Calculated properties

MACE-MPA-0 (machine-learned potential) predicts that TaNbN2 [Amm2] has a V/N of 10.8 Å3/atom.

LDA (VWN) predicts that SnTe$_{4}$Ti [P-3m1] (pressure: 1.5 GPa) has a DOS near E$_{F}$ (about ±0.2 eV) of 0.568 states/eV per atom.

HSE06@PBE predicts that wurtzite BP has a calculated band gap E$_{g}$ of 1.67 eV. In experiments on BP (F-43m), the band gap is 2.0 eV (298 K).

HSE06@PBE predicts that Ba$_{2}$ClP [R-3m] (under uniaxial strain of +3% in the [1-100] direction) has a calculated E$_{g}$^dir of 1.653 eV.

LDA predicts that MoSe$_{3}$TeW [P3m1] (under uniaxial strain of -1.5% in the [11-20] direction) has a calculated E$_{g}$^dir of 0.960 eV.

r²SCAN gives Li2VNbO6 [R-3] a G$_{H}$ of 111.2 GPa, a Young's modulus (Voigt–Reuss–Hill average) of 269.5 GPa, an elastic modulus C$_{11}$ of 301.1 GPa, an elastic modulus C$_{12}$ of 58.80 GPa and an elastic modulus C$_{13}$ of 94.21 GPa.

EAM (force field) predicts that D03 AlCu$_{3}$ (pressure: 12 GPa) has a V/N of 11.9 Å3/atom.

r²SCAN predicts that AlGaSc$_{2}$Se$_{6}$ [Cm] has a V/N of 23.6 Å3/atom.

revPBE gives SrCoAsO2 [P4/mmm] (remark: doubtful: it includes the strain energy of another functional's geometry) a heat of formation of -0.54 eV/atom.

PW91 predicts that CoHfNiY [Pmc2$_{1}$] (remark: doubtful: it includes the strain energy of another functional's geometry) has a heat of formation of -0.34 eV/atom.

PBE gives GeNi$_{2}$ [P6$_{3}$/mmc] (pressure: 10 GPa) a dilatation ΔV/V of -4.876 %.

MACE-MPA-0 (machine-learned potential) gives HfMoN$_{2}$ [P-6m2] (pressure: 9 GPa) a lowest q = 0 optical phonon frequency ν$_{opt}$ (minus sign if imaginary) of 147.7 cm-1.

r²SCAN gives a sheet of PtSe2 (remark: without LO-TO splitting) a highest-frequency Γ mode without LO–TO splitting of 232 cm-1.

rev-vdW-DF2 predicts that HfPtS$_{4}$ [P2/m] (-1.2% equibiaxial strain in (100)) has a longest Pt–neighbour distance in the first coordination sphere of 2.447 angstrom and an out-of-plane strain normal to (100) of 1.068 %.

PBE predicts that CaO$_{6}$Ru$_{2}$Sr [I-42m] has a DOS near E$_{F}$ (about ±0.2 eV) of 0.522 states/eV per atom, a spin polarization around the Fermi energy of -29.48 % and a highest spin magnetic moment among all atomic sites of 1.205 Bohr magnetons.

PET-OMat-S (machine-learned potential) predicts that SnSi5C6 [P3m1] (-2.4% biaxial strain in the (0001) plane) has an E(ε) − E(0) of 20.47 meV per atom and a ⟨σ$_{∥}$⟩ (tension positive) of -12.52 GPa.

HSE06@PBE predicts that NbO$_{8}$TaY$_{2}$ [P2] (pressure: 4 GPa) has a calculated band gap E$_{g}$ of 5.56 eV.

RPBE gives HfO$_{8}$Ti$_{2}$Zr [Pm] (under uniaxial strain of -1% in the [001] direction) (remark: doubtful) a direction-averaged hole mass m$_{h}$ (harmonic mean) of 2.646 m_0.

PBE predicts that Al$_{6}$Co$_{2}$CuNiRh$_{2}$ [Pmm2] (remark: doubtful: it includes the strain energy of another functional's geometry) has a heat of formation of -0.67 eV/atom.

PBEsol+D3(BJ) gives Al4PAs3 [Amm2] a heat of formation of -0.39 eV/atom.

PET-OMat-S (machine-learned potential) gives AsB$_{2}$N [P-6m2] (remark: doubtful: it includes the strain energy of another functional's geometry) a heat of formation of 0.70 eV/atom.

MEAM (force field) predicts that Fe2Co3Ni3 [Pmmm] (+2.4% uniaxial strain along [100], other dimensions held) has an E(ε) − E(0) of 5.769 meV per atom and a uniaxial stress σ (positive in tension) of 6.712 GPa.

r²SCAN predicts that VC [Fm-3m] (on the lattice of NbC) has a spin polarization around the Fermi energy of 50.44 % and a highest spin magnetic moment among all atomic sites of 0.745 Bohr magnetons.

PBE predicts that PbSeTeZn [R3m] has a lowest q = 0 optical phonon frequency ν$_{opt}$ (minus sign if imaginary) of 20.36 cm-1.

r²SCAN gives CrMo$_{2}$N$_{4}$V [P-6m2] a DOS near E$_{F}$ (about ±0.2 eV) of 0.447 states/eV per atom.

r2SCAN+rVV10 gives Bi$_{2}$PbSi [R3m] a calculated band gap E$_{g}$ of 0.00 eV.

PBE+U gives F$_{5}$KRbV [C2/m] a highest spin magnetic moment among all atomic sites of 1.890 Bohr magnetons.

LDA gives Cl$_{6}$GeK$_{2}$Sn [Pm] (+1.5% equibiaxial strain in (100)) a calculated E$_{g}$^dir of 3.051 eV.

PBE+U predicts that rhombohedral BiFeO3 [R3c] (+2% uniaxial strain along [0001], other dimensions held) has a highest spin magnetic moment among all atomic sites of 4.131 Bohr magnetons. Experimentally, BiFeO3 (R3c) has an ordered moment of 3.9 μB (for Fe, give or take 0.2, including the spin that spreads onto neighbouring oxygen, at 5 K, by inelastic neutron scattering, on a single crystal).

r²SCAN predicts that CHfWZr [P-6m2] (under uniaxial strain of -3% in the [0001] direction) has a DOS near E$_{F}$ (about ±0.2 eV) of 0.781 states/eV per atom, an E(ε) − E(0) of 11.99 meV per atom and a uniaxial stress σ (positive in tension) of -7.922 GPa.

PBEsol predicts that MoO$_{6}$W [P2$_{1}$] (+2.4% equibiaxial strain in (001), other strain components zero) has a ⟨d$_{NN}$⟩ of 1.775 angstrom, a minimum distance from O to its nearest neighbors of 1.728 angstrom and a longest O–neighbour distance in the first coordination sphere of 2.017 angstrom.

PBE gives AsCs$_{2}$I$_{6}$Li [P4/mmm] (+2% equibiaxial strain in (001)) a V/N of 44.2 Å3/atom.